At the GGA-PBE level, Ni3Zn (space group Pm-3m) shows a computed E_g of 0.00 eV.
According to r²SCAN, BaSrHf₂O₆ (space group Fm-3m) (-3.6% (001) biaxial strain, out-of-plane dimension fixed) has a mean nearest-neighbour (NN) spacing of 2.173 Å, a shortest Ba–neighbor distance in the first coordination shell of 2.819 Å and a longest Ba–neighbour distance in the first coordination sphere of 2.872 Å.
At the PBE+D3(BJ) level, SiPBr (space group Ima2) shows a cell volume per atom of 26.2 Å³ per atom.
At the RPBE+SOC level, Ga₃N₂P (space group P6₃mc) (under 6 GPa) shows a density of states N(E) averaged over approximately E_F ± 0.4 eV of 0.058 states/eV per atom.
At the DFT-LDA level, orthorhombic SiS₂ (space group Ibam) shows a computed E_g of 2.41 eV.
According to GGA-PBE, In₂GaAlSe₆ (space group R3) (-1.5% strain applied along the [11-20] axis) (remark: doubtful: the k-mesh, or the interpolation on it, may be too coarse) has a density of states N(E) averaged over approximately E_F ± 0.2 eV of 0.017 states/eV per atom.
According to GGA-PBE, MoGeC2 (space group P3m1) (remark: doubtful: it includes the strain energy of another functional's geometry) has a formation energy from the elements of 0.55 eV/atom.
According to MACE-MPA-0 (machine-learned potential), GaCu₂InO₄ (space group P-3m1) has an elastic tensor component C44 of 27.28 GPa, an isotropic Poisson ratio (VRH) of 0.347, a polycrystalline longitudinal elastic wave velocity v_l of 5.579 km/s, a polycrystalline transverse sound velocity of 2.697 km/s and an elastic-constant Debye temperature T_D of 384.4 K.
At the PBEsol0 level, Ga₃As₂Sb (space group I-4m2) shows a computed smallest direct gap of 1.397 eV.
At the PET-OMAD-S (machine-learned potential) level, ScCdGe (space group P6₃mc) shows a cell volume per atom of 19.1 Å³ per atom.
At the rigid-ion Morse (force field) level, Sr2ZrTiO6 (space group I4/m) (-1.5% biaxial strain in the (110) plane) shows a cell volume per atom of 12.9 Å³ per atom.
At the GGA-PBE level, InGaP₂ (space group P3m1) shows a cell volume per atom of 23.6 Å³ per atom.
According to GGA-PBE, TaTiSi (space group P3₂12) has a density of states N(E) averaged over approximately E_F ± 0.2 eV of 0.871 states/eV per atom.
According to vdW-DF-cx, 2H-SnS₂ (applied [1-100]–[0001] shear of +1.8%) (remark: without LO-TO splitting) has a maximum zone-center phonon frequency (no LO-TO splitting) of 329 cm⁻¹. Experiment gives unstrained SnS2 (P-3m1) a highest zone-centre phonon of 339 cm⁻¹ (single crystal, room-temperature far-infrared reflectivity).
At the GGA-PBEsol level, La₂S₂Te (space group I4/mmm) (under 4 GPa) (remark: doubtful) shows a mean high-frequency relative permittivity of 10.41 and an orientationally averaged refractive index in the long-wavelength limit of 3.227.
According to GGA-PBE, CuGaSiO₄ (space group Cc) has a cell volume per atom of 11.8 Å³ per atom.
At the GGA-PBEsol level, NiMo (space group P4/mmm) shows a lowest q = 0 optical phonon frequency ν_opt (minus sign if imaginary) of 184.8 cm⁻¹.
According to HSE06@PBE, KLuS₂ (space group R-3m) (under 2 GPa) has a computed smallest direct gap of 4.250 eV.
According to GGA-PBE, Ru₂PdNiSi₄ (space group Pm) has a density of states N(E) averaged over approximately E_F ± 0.2 eV of 0.326 states/eV per atom.
At the GGA-PBE level, AlScN₂ (space group C2/m) shows a formation energy from the elements of -1.67 eV/atom.
At the PBE+D3 level, Zn3PAs (space group P-6m2) shows a formation energy from the elements of -0.13 eV/atom.
According to GGA-PBEsol, MgZn₃O₄ (space group P3m1) (-2.25% equibiaxial strain in (10-10)) has a computed smallest direct gap of 0.992 eV. In experiments on Mg0.25Zn0.75O (alloy, wurtzite, P63mc), the band gap is 3.8 eV (film, 300 K, optical absorption).
At the GGA-PBEsol level, In₅P₄Sb (space group R3m) shows a length of lattice vector a of 4.242 Å, a cell length c of 52.21 Å, a crystallographic density D_x of 5.018 g/cm3, a mean nearest-neighbour (NN) spacing of 2.568 Å, a shortest Sb–neighbor distance in the first coordination shell of 2.725 Å and a longest Sb–neighbour distance in the first coordination sphere of 2.813 Å.
According to GGA-PBE, BaAg2ZrTe4 (space group Cmm2) has a longest Te–neighbour distance in the first coordination sphere of 3.025 Å.